DFT results

compound  space group  system  functional  remark  theoretical bandgap [eV]  measured
GaIn4AsBi4  #160  -  hybrid DFT (HSE06)  -  0.0  -
wolframite InTaO4  P2/c  -1% biaxial strain in the (001) plane  hybrid DFT (HSE06)  -  5.4  -
4H hexagonal silver  -  +2% uniaxial strain parallel to [11-20]  hybrid DFT (HSE06)  -  0.0  unstrained Ag (phase not stated): band gap = 0 eV (a metal, no gap)
RbPbIBr2  #36  -  DFT (r2SCAN)  -  3.2  -
TiRhPdGa  F-43m  -  hybrid DFT (HSE06)  -  0.0  -
Sr2ZrRuO6  #225  -  DFT (r2SCAN)  -  0.0  -
Nb2TiMo  P4/mmm  on the lattice of Nb2WMo  DFT (LDA)  -  0.0  -
bismuth tungstate  #12  -  hybrid DFT (HSE06)  -  3.0  -
alpha-silicon nitride  -  [0001], [11-20] shear strain component = +3.6%  DFT-PBEsol  -  4.4  unstrained Si3N4 (P31c): optical gap = 5.6 eV (powder, diffuse reflectance edge)
ZnIn2SnN4  Pm  -  hybrid DFT (HSE06)  -  0.7  -
MnFe4Pt3Pd4  #47  [100], [010] shear strain component = +3%  PBEsol+DMFT  not the ground state  0.0  -
27H-silicon carbide  -  (0001)-plane biaxial strain: +1%  hybrid DFT (HSE06)  -  2.8  unstrained SiC (3C): band gap = 2.3 eV (indirect; same value listed for 0 K and room temperature)